Computed values

formula, symmetry, case, experimental value, functional, remark, result
Fe4LaBa3O12, R-3, -, -, DFT-r2SCAN, -, "highest magnetic moment on any atom 3.67 μ_B; μ_0M_s 0.00 T; lowest energy among non-FM spin configurations, referenced to FM -1 meV per magnetic atom"
Ga11Hg7Ge7P25, P1, -, -, DFT-r2SCAN, -, enthalpy of formation -0.22 eV per atom
monoclinic silver orthovanadate, -, -, -, r2SCAN+rVV10, -, density 6.46 g/cm³; energy above the convex hull of competing phases -38 meV/atom; cohesive energy per atom 4.50 eV per atom
K5IO6, Cm, -, -, DFT-r2SCAN, -, computed direct band gap 2.58 eV
RbCdF3, Pm-3m, -, "density 4.971 g/cm³ (perovskite (cubic), 298 K, X-ray)", r2SCAN+rVV10, -, density 5.00 g/cm³; energy above the convex hull of competing phases -12 meV/atom; cohesive energy per atom 3.71 eV per atom
Ag4Fe2Cr2O11, P321, -, -, r2SCAN+rVV10, -, mean atomic volume 17.6 Å³ per atom
HoVO4 (holmium vanadate), I41/amd, -, band gap 3.79 eV (optical absorption), DFT-r2SCAN, 4f levels left out, computed band gap 3.32 eV
NaV3O8 (sodium trivanadate), P21/m, -, -, r2SCAN+U, -, mean atomic volume 12.4 Å³ per atom
6H-carborundum, -, -, "shear modulus 183 GPa (α (mainly 6H), ceramic, pressureless sintered with B, residual graphite, density 3.163 g/cm3, ultrasonic wave speeds), Young's modulus 450 GPa (α (6H))", DFT-r2SCAN, -, modulus of rigidity 203 GPa; Young's modulus 469 GPa
CuNi2(HPO4)2(OH)2, P21/c, -, -, a test of r2SCAN's magnetic order (no splitting calculated), -, HSE06 mean altermagnetic band splitting 0.000 eV
Co2OCl2, I-4m2, -, -, r2SCAN+rVV10, -, density 3.85 g/cm³; energy above the convex hull of competing phases 99 meV/atom; cohesive energy per atom 4.13 eV per atom
LaMoO3, Pnma, transition: Néel, -, r2SCAN+U fit to orders, -, mean-field T_N from exchange constants fitted to magnetic orderings 364 K; Curie-Weiss temperature from energy mapping -378 K; spin-wave bandwidth from exchange constants fitted to magnetic orderings 64 meV; spin-wave velocity (total-energy mapping) 23.5 km/s
Cs3NaLiF5, Cm, -, -, r2SCAN0, -, mean atomic volume 20.5 Å³ per atom
VO, C2/m, -, "VO (rock-salt, Fm-3m): density 5.758 g/cm³ (287 K)", r2SCAN+U, -, density 5.56 g/cm³; energy above the convex hull of competing phases 30 meV/atom
Cu2TlSe2, I4/mmm, -, -, HSEsol, -, magnetic moment 0.00 μB per atom
RbPtAuS2, C2/m, -, -, DFT-HSE06, -, computed direct band gap 2.85 eV
MnNaF4, P21/c, -, -, r2SCAN+rVV10, -, density 3.39 g/cm³; energy above the convex hull of competing phases -25 meV/atom; cohesive energy per atom 4.34 eV per atom
MoNiLaNaO6, R3, "element: Na, temperature: 1200, vacancies: 4", -, "PET-OMat, by classical dynamics", an upper limit, "base-10 logarithm of the sodium tracer diffusivity D* (or its upper bound) at 1200 K and 4% vacancies on the Na sublattice, by MD using a universal MLIP -7.39 cm²/s; log₁₀ of the MD-simulated 1200 K Na ionic conductivity σ (Na vacancy fraction 4%, universal MLIP, may be an upper limit) -3.33 S/cm"
Al3MoTi4, Im-3m, -, -, DFT-PBE, -, density 4.74 g/cm³; cohesive energy per atom 5.04 eV per atom; D(E_F) 1.15 per eV per atom
NaNO2, P-421m, -, NaNO2 (Imm2): formation enthalpy -358.65 kJ/mol (298 K), DFT-r2SCAN, -, enthalpy of formation -0.88 eV per atom
RbMnFeS3, C2221, -, -, DFT-r2SCAN, -, enthalpy of formation -1.05 eV per atom
Ba3AsAt3, P21/m, -, -, DFT-r2SCAN, -, enthalpy of formation -1.72 eV per atom
SnSrN2, R-3m, -, -, PBE0, -, magnetic moment 0.00 μB per atom
Ni3Ca2O6, C2/m, -, -, DFT-r2SCAN, -, computed band gap 0.82 eV
KGaF3, R-3m, -, -, TASK, -, computed band gap 5.16 eV
AuFe2NaKO3, C2, -, -, DFT-r2SCAN, -, "energy gain of noncollinear order over the lowest collinear state 0.0 meV per magnetic atom; energy gain of noncollinear order at fixed geometry 0.0 meV per magnetic atom; stabilisation energy of non-coplanar magnetic order with respect to the lowest-energy planar or collinear order 0.0 meV per magnetic atom; energy gain ΔE of the lowest spin order identified, collinear or noncollinear, vs. the candidate's own order 0.0 meV per magnetic atom; net moment per magnetic atom from an unconstrained noncollinear calculation 0.42 μ_B; net magnetization μ₀M with unconstrained spin directions 0.07 T"
TlInS2 (thallium indium sulfide), Cm, -, TlInS2 (C2/c): band gap 2.2 eV (indirect), r2SCANh, -, computed band gap 2.69 eV
Mn2Y3As2F7, Immm, -, -, r2SCAN+U, -, enthalpy of formation -3.14 eV per atom
CoReF6, R-3, -, -, DFT-r2SCAN, -, mean atomic volume 12.8 Å³ per atom
NaRhF6, I-4m2, -, -, DFT-HSE06, -, enthalpy of formation -1.81 eV per atom
ordered Cs0.6Na0.4Cl, P-4m2, -, -, r2SCAN+rVV10, -, mean atomic volume 31.9 Å³ per atom
ordered Cs0.5Li1.5CdSe2, Imm2, -, -, DFT-r2SCAN, -, magnetic moment 0.00 μB per atom